| Crystal | Symmetry | Case | Theory | Remark | Result | experiment |
|---|---|---|---|---|---|---|
| MgB2TiO6 | R-3 | - | MACE-MPA-0 (machine-learned potential) | - | volume 9.4 Å³ per atom | - |
| SrGa₂ | P6/mmm, No. 191 | - | DFT (r2SCAN) | - | lowest optical phonon at the zone centre (negative if imaginary) 72.00 cm⁻¹ | - |
| AlBN₂ | P-6m2, No. 187 | at 2 GPa | PBEsol0 | - | theoretical band gap 3.97 eV | - |
| AgTaN₂ | R-3m, No. 166 | - | PET-OMAD-S (machine-learned potential) | - | lowest optical phonon at the zone centre (negative if imaginary) -126.4 cm⁻¹ | - |
| MnFeBr4 | - | sheet, +4% uniaxial strain in its plane, at right angles to a shortest lattice vector | DFT (PBEsol) | - | transverse strain in the plane -0.918 % | - |
| HfZrTi₄N₆ | C2/m, No. 12 | - | r2SCAN+SOC | - | theoretical band gap 0.00 eV | - |
| Sr3SnTiO7 | I4mm | - | DFT (PBE) | - | volume 14.2 Å³ per atom | - |
| Nb₂TiVSe₈ | C2/m, No. 12 | - | DFT (PBEsol) | - | magnetic moment 0.18 μB per atom | - |
| KBiF4 | Cmmm | - | DFT (PBEsol) | doubtful | electron effective mass 1.11 electron masses | - |
| rock-salt AlP | Fm-3m, No. 225 | - | GFN1-xTB (tight binding) | - | energy relative to the wurtzite structure 179.1 meV/atom | - |
| BiInSe₃ | - | freestanding sheet, strained -0.8% along both in-plane axes | DFT (PBE) | - | mean distance to the nearest neighbour 2.813 Å; height between the outermost atoms 6.771 Å; shortest distance from In to its first shell of neighbours 2.694 Å; longest distance from In to its first shell of neighbours 2.974 Å | - |
| NaHZr₂O₅ | Cm, No. 8 | - | BLYP | doubtful: it includes the strain energy of another functional's geometry | formation energy -2.90 eV per atom | - |
| BAlAsSb | P3m1 | - | RPBE | - | theoretical band gap 0.62 eV | - |
| Ga₂AlAs₃ | P3m1, No. 156 | - | DFT (PBE) | - | lattice constant a 4.063 Å; lattice constant c 9.946 Å; density 4.569 g/cm³; mean distance to the nearest neighbour 2.485 Å | - |
| NbZrCN | P4/mmm, No. 123 | - | DFT (r2SCAN) | - | elastic Debye temperature 718.2 K | - |
| hexagonal diamond Si | P6₃/mmc, No. 194 | uniaxial [1-100] strain of +1.2% | DFT (PBEsol) | - | energy relative to the unstrained cell 1.447 meV/atom; uniaxial stress, positive in tension 1.977 GPa | - |
| Mo2Ti2Si3Ge | Pm | - | DFT (PBE) | doubtful: it includes the strain energy of another functional's geometry | formation energy -0.33 eV per atom | - |
| Al₂NCl | - | freestanding sheet, strained +0.75% along both in-plane axes | HSE06+D3(BJ) | - | theoretical smallest direct gap 3.587 eV | - |
| SnSSe | - | freestanding sheet | DFT (PBEsol) | doubtful | ionization energy 6.11 eV | - |
| fluorite-type CoSi₂ | Fm-3m, No. 225 | uniaxial [111] strain of +2% | PET-OMat-S (machine-learned potential) | - | lowest optical phonon at the zone centre (negative if imaginary) 303.6 cm⁻¹ | - |
| CsCl-type CoAl | - | +2% equibiaxial strain in (001) | DFT (PBE) | - | volume 11.9 Å³ per atom | - |
| olivine LiCdPO₄ | - | uniaxial [100] strain of -1.5% | DFT (PBEsol) | - | volume 11.5 Å³ per atom | unstrained LiCdPO4 (Pna21): volume 11.54 Å³/atom (diffraction) |
| SrCa2F6 | P-3m1 | -3.6% biaxial strain in the (0001) plane | DFT (PBEsol) | - | volume 13.6 Å³ per atom | - |
| La | Im-3m, No. 229 | at 4 GPa | DFT (PBE) | - | volume 34.6 Å³ per atom | La (Fm-3m) at ambient pressure: volume 37.30 Å³/atom (diffraction) |
| Rb₂BiPb₃ | R-3m, No. 166 | - | r2SCAN+rVV10 | doubtful | density of states within about 0.2 eV of the Fermi level 0.494 states/eV per atom | - |
| cubic CsPbBr₃ | Pm-3m, No. 221 | uniaxial [110] strain of +2.4% | HSE06@PBE | - | theoretical band gap 2.34 eV | - |
| Hf₃Mn₈Al | R3m, No. 160 | - | DFT (PBE) | - | volume 13.6 Å³ per atom | - |
| Li₂Si₂O₅ | I4₁/a, No. 88 | - | DFT (PBEsol) | - | volume 15.1 Å³ per atom | Li2Si2O5 (Ccc2): volume 11.23 Å³/atom (293 K, diffraction) |
| Ba2AlTaO6 | Fm-3m | - | DFT (PBEsol) | - | volume 12.6 Å³ per atom | - |
| ordered Si₀.₅Ge₀.₅ | Pmc2₁, No. 26 | - | AM05 | - | bulk modulus 80 GPa | - |
| ordered Sn₀.₄Ge₀.₂Si₀.₄ | Imm2, No. 44 | - | DFT (PBEsol) | - | formation energy 0.12 eV per atom | - |
| ScFeGe | P-62m | no spin | DFT (r2SCAN) | doubtful: it includes the strain energy of another functional's geometry | energy relative to the ferromagnetic start 530.6 meV per Fe atom | - |